We ran GGA-PBEsol on BaTl4Sb2 in C2/m and found that its theoretical Eg is 0.00 eV. When Pd₅Mg in C2/m, no. 12 is calculated with HSE, the theoretical Eg is 0.00 eV. When MgZn6Te7 in R3m is calculated with PET-MAD-S 1.6+D3(BJ) (machine-learned potential), the volume per atom is 28.6 Å^3/atom. We ran PET-OMat-S (machine-learned potential) on TaCu in P2₁/m, no. 11 and found that its formation energy is 0.10 eV per atom. We ran PET-OMAD-S (machine-learned potential) on ordered Cs₁.₅Rb₁.₅Bi in P3m1, no. 156 (+0.8% (0001) biaxial strain) and found that its volume per atom is 53.2 Å^3/atom. We ran DD-PBE0 on Pb₃ZnTaNbO₉ in P3m1, no. 156 (remark: doubtful: the step to a band edge, which was taken from another method's bands, may not hold here) and found that its theoretical minimum direct band gap is 4.371 eV. We ran optB88-vdW on VNiBi in P63/mmc (remark: not the ground state) and found that its total magnetic moment per atom is 0.42 μB/atom. Experimentally, unstrained Cs2PtBr6 (Fm-3m) has an optical gap of 1.88 eV (powder). We ran PBEsol+SOC on Cs₂PtBr₆ in Fm-3m, no. 225 (lattice parameters set to Cs₂NpBr₆ values) and found that its theoretical minimum direct band gap is 1.454 eV. When H4NiO2Br2 in C2/m is calculated with r²SCAN, the formation energy is -0.97 eV per atom. When CrAsS₂ in C2/m, no. 12 (lattice parameters set to CrSbS₂ values) is calculated with r2SCAN+rVV10, the theoretical Eg is 0.00 eV. When Al₃Mo₂Cu in P4/mmm, no. 123 (-2% (001) biaxial strain) is calculated with HSE, the theoretical Eg is 0.00 eV. Experiment gives CO2 (Pa-3) a volume of 14.82 Å³/atom (150 K, diffraction). We ran r2SCAN+D3(BJ) on CO₂ in Pnma, no. 62 (Pnma symmetry before optimization) (remark: doubtful: two programs disagree under rVV10) and found that its volume per atom is 14.0 Å^3/atom. When γ-SeO₂ (-1% (001) biaxial strain) is calculated with rev-vdW-DF2 (remark: doubtful), the directional harmonic mean hole mass ⟨1/mh*⟩⁻¹ is 2.561 m_0. We ran r2SCAN-L on SrIrNi in Imma (remark: doubtful: it includes the strain energy of another functional's geometry) and found that its formation energy is -0.22 eV per atom. When Zr₄TiC₄ in I4/m, no. 87 is calculated with LDA, the density of electronic states g(E) within roughly 0.2 eV on either side of the Fermi level is 0.304 states/eV per atom. We ran GGA-PBEsol on TaVNi₈ in Pmmm, no. 47 and found that its density of electronic states g(E) within roughly 0.2 eV on either side of the Fermi level is 1.449 states/eV per atom. When Cu2SiTe3 in Imm2 is calculated with r²SCAN, the volume per atom is 26.0 Å^3/atom. When LuInCr₂O₈ in P-3m1, no. 164 is calculated with optB88-vdW, the directional harmonic mean hole mass ⟨1/mh*⟩⁻¹ is 1.477 m_0. When Cs3RbCl4 in Im-3m is calculated with PET-MAD-S 1.6 (machine-learned potential), the modulus of rigidity (Hill average) is 12.47 GPa, the Hill Young's modulus EH is 30.13 GPa, the C11 is 38.98 GPa, the C12 is 6.28 GPa, the C44 is 10.40 GPa and the polycrystalline Poisson's ratio ν (Hill average) is 0.208. We ran GGA-PBEsol on wolframite InTaO₄ in P2/c, no. 13 (+2.25% shear deformation between [100] and [010]) and found that its theoretical Eg is 3.60 eV. We ran PET-MAD-S 1.6 (machine-learned potential) on Mg₂HgZn₂Te₅ in I-4m2, no. 119 and found that its volume per atom is 31.9 Å^3/atom. We ran r²SCAN on MgS in P6₃mc, no. 186 and found that its directional harmonic mean hole mass ⟨1/mh*⟩⁻¹ is 0.795 m_0. When BaGa₂B₂O₇ in Cmcm, no. 63 (-4.5% (001) biaxial strain) is calculated with WC, the theoretical Eg is 4.13 eV. We ran LDA on Ca₆W₂N₆O in R-3, no. 148 (at p = 9 GPa) and found that its theoretical minimum direct band gap is 1.338 eV. We ran WC on ZrPt₅Cu₂ in I4/mmm, no. 139 and found that its theoretical Eg is 0.00 eV. When CsGeBiI6 in P312 is calculated with r²SCAN (remark: doubtful), the directional harmonic mean hole mass ⟨1/mh*⟩⁻¹ is 6.420 m_0. When Ru6Zn5Sn in Cmmm is calculated with GGA-PBEsol, the density of electronic states g(E) within roughly 0.4 eV on either side of the Fermi level is 1.200 states/eV per atom, the spin polarization ratio near the Fermi energy is -7.70 % and the largest local spin magnetic moment μ_spin is 0.413 Bohr magnetons. When Nb2Mo5 in I4/mmm (+1.6% uniaxial strain along [110]) is calculated with GGA-PBEsol, the volume per atom is 16.0 Å^3/atom. We ran SCAN on Ga₅AlP₂As₄ in Pmm2, no. 25 and found that its theoretical Eg is 1.44 eV. When Hg₂ZnSb₂ in P3m1, no. 156 is calculated with WC, the density of electronic states g(E) within roughly 0.2 eV on either side of the Fermi level is 0.419 states/eV per atom. We ran r²SCAN on Ca₂CoPtN in P4/mmm, no. 123 and found that its C33 is 359.7 GPa, its C44 is 35.04 GPa, its polycrystalline Poisson's ratio ν (Hill average) is 0.282, its polycrystalline longitudinal elastic wave velocity vl is 4.942 km s⁻¹, its isotropic aggregate VS is 2.724 km s⁻¹ and its Debye temperature (elastic) is 350.2 K. When CdAl₂SiO₆ in R3, no. 146 is calculated with r²SCAN, the volume per atom is 9.4 Å^3/atom.